SrCuCo2F8 in Cmmm, (010) surface, 7.2 Å film / r²SCAN+rVV10 / ionization energy: 5.69 eV
Pd$_{2}$AuZn (110) surface in Fm$\bar{3}$m, No. 225, 6.6 Å thick layer / r2SCAN / specific surface energy: 1.26 J/m²
ordered ZnS$_{0.4}$Se$_{0.2}$Te$_{0.4}$ in Cm, No. 8 / PET-MAD-S 1.6 (machine-learned potential) (remark: without LO-TO splitting) / highest optical phonon frequency at Γ: 304 cm-1
L21 Co$_{2}$FeAl, Sn$_{\mathrm{Al}}$ center, 1 in every 8 substituted / HSE06 (remark: doubtful) / DOS near E$_{F}$ (about ±0.4 eV): 0.354 states/eV per atom / spin polarisation near the Fermi level: -25.00 %
La$_{3}$Ir$_{7}$Rh$_{2}$ in C2/m, No. 12 / r2SCAN / a: 9.283 Å / lattice parameter b: 5.358 Å / cell length c: 9.391 Å
MgPb$_{3}$TeS$_{2}$Se in P1, No. 1 / PBEsol / enthalpy of formation: -0.62 eV per atom
S1 Se1 Te1 Zn3 in Imm2 / r2SCAN / calculated electronic band gap: 1.61 eV
NiAuAgIn2 in P3m1, (11-20) surface, 4.4 Å film / MACE-MPA-0 (machine-learned potential) / specific surface energy: 0.67 J/m²
Ni$_{3}$Au$_{2}$CuSn$_{2}$ in Pm, No. 6, Cu$_{\mathrm{Ni}}^{×}$ center (site 3 of 3), 32-atom cell, chemical potentials of the pure elements / r2SCAN (remark: doubtful: it includes the strain energy of another functional's geometry) / energy of formation: 0.15 eV
Ta$_{2}$CrMn$_{8}$Al in P3m1, No. 156, V$_{\mathrm{Mn}}^{×}$ center (next to 6 Mn), supercell size: 36 atoms / r2SCAN (remark: doubtful) / DOS near E$_{F}$ (about ±0.4 eV): 0.978 states/eV per atom / spin polarisation near the Fermi level: 1.04 % / net spin magnetization integrated over the cell: 34.74 μ_B / largest atomic spin magnetic moment: 2.905 μ_B
Pt2SSe in P-4m2, O substituting for S, 1 in 8 / vdW-DF-cx / calculated HOMO-LUMO gap: 0.059 eV
Mo3Pd13 in Amm2, Ni substituting for Pd (site 1 of 7), 1 in 26 / r2SCAN / DOS near E$_{F}$ (about ±0.4 eV): 0.868 states/eV per atom
W$_{3}$SeO$_{12}$ in C2, No. 5 / PBEsol / enthalpy of formation: -1.66 eV per atom
CaPdAu in C2/m, No. 12, Cd$_{\mathrm{Au}}$ center, 1 in every 12 substituted / optB88-vdW / DOS near E$_{F}$ (about ±0.4 eV): 0.372 states/eV per atom
Sc$_{2}$S$_{3}$ (scandium sesquisulfide) in Fddd, No. 70, (100) slab, 3.7 Å thick layer / HSEsol / calculated minimum direct energy gap: 2.872 eV; vs observed: Sc2S3 (Fddd): optical gap = 2.53 eV (at an unstated temperature, by diffuse reflectance, on a powder)
Mg2Rh in I4/mmm, neutral Mg vacancy, 27-atom cell, Mg-rich / r2SCAN (remark: doubtful) / energy of formation: 2.35 eV
Pt$_{2}$NiPdGe$_{2}$ in P$\bar{4}$m2, No. 115 / r2SCAN / volumetric mass density: 13.33 g cm⁻³ / nearest-neighbor distance averaged over all atoms: 2.432 Å / mean separation ⟨d⟩ between nickel and its 12 closest neighbors: 2.681 Å / mean separation ⟨d⟩ between palladium and its 12 closest neighbors: 2.681 Å
SrCaMgPAs in Cmc2$_{1}$, No. 36, V$_{\mathrm{Sr}}^{×}$ center, 60-atom cell, chemical potentials of the pure elements / MACE-MPA-0 (machine-learned potential) / energy of formation: 3.28 eV
MgZn3Se3Te in P3m1 / PBEsol / K$_{0}$: 55 GPa
Cs2GeCl5Br in I4mm, (100) surface, 14.7 Å film / HISS / ionization energy: 8.07 eV
Zr$_{3}$S$_{2}$Se$_{4}$ in C2/m, No. 12 / rVV10 (remark: doubtful) / average electron effective mass: 0.49 m_e
YGeBi in Cmcm / PBEsol / elastic Debye temperature θ$_{D}$: 248.9 K
Rb$_{3}$PoH in R$\bar{3}$m, No. 166, I$_{\mathrm{Po}}$ center, 1 in every 7 substituted / HLE16 / calculated width of the largest electronic gap close to E$_{F}$: 3.047 eV / calculated HOMO-LUMO gap: 0.000 eV
Ag4TeO4S in P213, Fe substituting for Ag (6-fold site), 1 in 16 / CAM-B3LYP (remark: doubtful) / calculated width of the largest electronic gap close to E$_{F}$: 2.656 eV / calculated HOMO-LUMO gap: 2.656 eV
NiV$_{2}$F$_{12}$ in P$\bar{1}$, No. 2, 2D slab, 1 ML / r2SCAN / conduction band minimum below the vacuum level: 6.94 eV
SrAg$_{3}$Ga in I4mm, No. 107, Ga$_{\mathrm{i}}^{×}$ center, supercell size: 25 atoms / BEEF-vdW / DOS near E$_{F}$ (about ±0.4 eV): 0.416 states/eV per atom
CoAg$_{2}$Al$_{2}$ (11$\bar{2}$0) surface in R3m, No. 160, 5.6 Å thick layer / MACE-MPA-0 (machine-learned potential) / specific surface energy: 0.95 J/m²
CaPtCuGa$_{2}$ in I$\bar{4}$m2, No. 119 / PBEsol / DOS near E$_{F}$ (about ±0.4 eV): 0.475 states/eV per atom
V4GaC2 in Cmcm, In substituting for Ga, 1 in 6 / HSE06 / DOS near E$_{F}$ (about ±0.4 eV): 0.431 states/eV per atom
TiVWMn (110) surface in F$\bar{4}$3m, No. 216, 10.6 Å thick layer / BLYP / work function: 4.16 eV
Zr2Ti3Ge4 in P21/c, (010) surface, 3.4 Å film / r²SCAN+D3(BJ)-ATM (remark: doubtful: it includes the strain energy of another functional's geometry) / specific surface energy: 2.33 J/m²
MoRh2 in Pnma / PBEsol / DOS near E$_{F}$ (about ±0.4 eV): 0.676 states/eV per atom / Hill shear modulus: 154.0 GPa / polycrystalline Young's modulus (Hill): 394.5 GPa / Poisson's ratio (Voigt–Reuss–Hill average): 0.281 / polycrystalline longitudinal sound velocity: 6.505 km/s / aggregate shear-wave velocity V$_{S}$: 3.590 km/s